Computed values

Calculations on a (110)-oriented surface of ZnTi2Si [Pmmm] (thickness t = 8.9 Å) with DFT-PBEsol yield a density of states within about 0.2 eV of the Fermi level of 1.017 states/eV per atom. With DFT (LDA), we obtain for a sheet of 2H-WTe2 (1L nanosheet) a formation energy of -0.1 eV per atom. Calculations on Al2Ga3In3N8 [Pm] with GFN1-xTB (tight binding) yield a volume of 14 Å³ per atom. Calculations on a sheet of Sb2Te3 [Pnma] (2 layers) with HSE06@PBE yield an electron affinity of 3.9 eV. Calculations on a (11-20)-oriented surface of Ga2CuAgO4 [P-6m2] (thickness t = 6.0 Å) with DFT-PBEsol yield a calculated band gap of 0.6 eV. With DFT-PBEsol, we obtain for Zn2Al3 [C2/m] a lattice constant a of 9.285 Å, a lattice constant b of 2.804 Å, a lattice constant c of 6.899 Å, a density of 4.526 g/cm³, a mean distance to the nearest neighbour of 2.777 Å and a β of the conventional cell of 120.1 °. With DFT (r2SCAN), we obtain for WO2 [R3m] (remark: doubtful: it includes the strain energy of another functional's geometry) a formation energy of -2.1 eV per atom. Measurements on WO2 (P21/c) find a formation enthalpy of -589.9 kJ/mol (298 K). With rev-vdW-DF2, we obtain for Ti2ZrN3 [P-3m1] a density of states within about 0.2 eV of the Fermi level of 0.367 states/eV per atom. Calculations on ordered Si2.5Ge0.5C2 [Cm] with PET-OMAD-S (machine-learned potential) yield a volume of 12 Å³ per atom. With DFT (r2SCAN), we obtain for ordered Al0.75In0.25N [P-43m] a volume of 12 Å³ per atom. With PET-OMat-S (machine-learned potential), we obtain for IrNa4O4 [I4/m] a volume of 14 Å³ per atom. Calculations on a (010)-oriented surface of Cd4MgSTe4 [Cm] (thickness t = 4.6 Å) with DFT (r2SCAN) yield an electron affinity of 3.3 eV. With rigid-ion Morse (force field), we obtain for AlScO3 [R3m] a volume of 10 Å³ per atom. When AlScO3 (Pnma) is measured, the volume is 9.30 Å³/atom (diffraction). With DFT (r2SCAN), we obtain for S substituting for N (site 2 of 6) in InAl2N3 [Cm] (1 in 18) a lattice constant a of 12.17 Å, a lattice constant b of 3.253 Å, a lattice constant c of 7.864 Å, a mean distance from the doped site to its 4 nearest neighbours of 2.296 Å and a change in volume per atom of 3.751 %. Calculations on a sheet of W3MoS6Se2 [Cm] (1 layer) with DFT (LDA) (remark: doubtful) yield an ionization energy of 6.0 eV. With DFT (LDA), we obtain for a (010)-oriented surface of ordered NbAs0.5P0.5 [Imm2] (thickness t = 6.8 Å) (remark: doubtful: it includes the strain energy of another functional's geometry) a surface energy of 2.8 J/m². Calculations on a (11-20)-oriented surface of ordered MgS0.5Se0.5 [R-3m] (thickness t = 9.4 Å) with DFT (LDA) (remark: doubtful: it includes the strain energy of another functional's geometry) yield a surface energy of 1.1 J/m². Calculations on bismuth-site titanium (Ti(Bi)) in Bi2LuO4Cl [P4/mmm] (25% Ti doping) with DFT-PBE yield a net spin moment of the cell of 1 μB and a largest spin moment on one atom of 0.499 μB. With PBE+D3(BJ), we obtain for a sheet of TiS2 [P-3m1] (1L nanosheet) a formation energy of -1.3 eV per atom. With DFT-PBEsol, we obtain for a (100)-oriented surface of SnNiCuAg [Pmn2_1] (thickness t = 6.5 Å) a mean distance to the nearest neighbour of 2.608 Å, a distance between the film's outermost nuclei of 4.694 Å and a shortest distance between two atoms of 2.546 Å. With SevenNet-0 (machine-learned potential), we obtain for a (111)-oriented surface of α-W (thickness t = 22.8 Å) a surface energy of 4.4 J/m². When W (Im-3m) is measured, the mean surface energy is 2.8 J/m² (crystal-vapor). Calculations on cobalt-site copper (Cu(Co)) in NiPd2Co [P4/mmm] (25% Cu doping) with optB88-vdW yield a density of states within about 0.4 eV of the Fermi level of 1.337 states/eV per atom, a spin polarisation near the Fermi level of -62.03 %, a net spin moment of the cell of 10.96 μB and a largest spin moment on one atom of 1.953 μB. Calculations on lanthanum-site yttrium (Y(La)) in LaB6 [Pm-3m] (1-in-8 replacement) with DFT-PBEsol yield a lattice constant a of 4.124 Å, a mean distance from the doped site to its 24 nearest neighbours of 3.023 Å and a change in volume per atom of -0.462 %. With DFT-PBE, we obtain for a sheet of Cu4SO3 (remark: doubtful: it includes the strain energy of another functional's geometry) an energy of mixing from CuO and CuS as such sheets of 61.59 meV/atom.